Fe2Be13B in R-3m | r2SCAN | volume: 8 Å^3/atom
K7Ti7SbTe13 in P1 | r2SCAN | volume: 30 Å^3/atom
SrTiAsF in P4/nmm | r2SCAN+U | volume: 20 Å^3/atom
C15 YFe$_2$ | r2SCAN | volume: 17 Å^3/atom
Ti$_2$Ni$_3$As$_4$ in P6$_3$mc | r2SCAN+rVV10 | volume: 15 Å^3/atom
MgAlH$_5$ in P2$_1$/c | r2SCAN | volume: 9 Å^3/atom
Ni$_3$In$_2$Bi$_5$ in C2/m | r2SCAN+rVV10 | volume: 24 Å^3/atom
CsMgMnBi2 in P42/mmc | r2SCAN | volume: 35 Å^3/atom
Y$_2$ZrNi$_3$Si$_3$ in P-6m2 | r2SCAN | volume: 17 Å^3/atom
CuAl$_2$O$_4$ in I4$_1$/amd | HSE06 | volume: 9 Å^3/atom [experiment: CuAl2O4 (Fd-3m): volume 9.40 Å³/atom (diffraction)]
Rb$_4$Ge$_3$SiTe$_6$ in P2$_1$ | r2SCAN+rVV10 | volume: 37 Å^3/atom
Ga$_6$B in C2/m | r2SCAN | volume: 18 Å^3/atom
Lu2Cr7N9 in C2/m | HSE06 | volume: 10 Å^3/atom
LaVAl$_2$ in Pmmn | r2SCAN | volume: 22 Å^3/atom
GdTiO$_3$ in Pnma | r2SCAN+U | volume: 12 Å^3/atom
InAlSe$_2$S in I4$_1$/amd | r2SCAN+rVV10 | volume: 23 Å^3/atom
berlinite (AlPO$_4$) | r2SCAN+rVV10 | volume: 13 Å^3/atom [experiment: volume 12.86 Å³/atom (diffraction)]
Cu$_3$VO$_6$ in C2/c | r2SCAN | volume: 12 Å^3/atom
Cr$_2$SnTe$_5$ in C2/m | r2SCAN+rVV10 | volume: 28 Å^3/atom
TiPt in P2$_1$/m | r2SCAN | volume: 16 Å^3/atom [experiment: TiPt (Pm-3m): volume 16.26 Å³/atom (diffraction)]
BaOsO$_3$ in Pm-3m, no spin | r2SCAN | volume: 13 Å^3/atom
Rh$_3$F$_4$ in P1 | r2SCAN | volume: 12 Å^3/atom
Hf$_4$PtSi$_5$ in C2/m | r2SCAN | volume: 17 Å^3/atom
BaTiP$_2$ in Cmcm | r2SCAN | volume: 24 Å^3/atom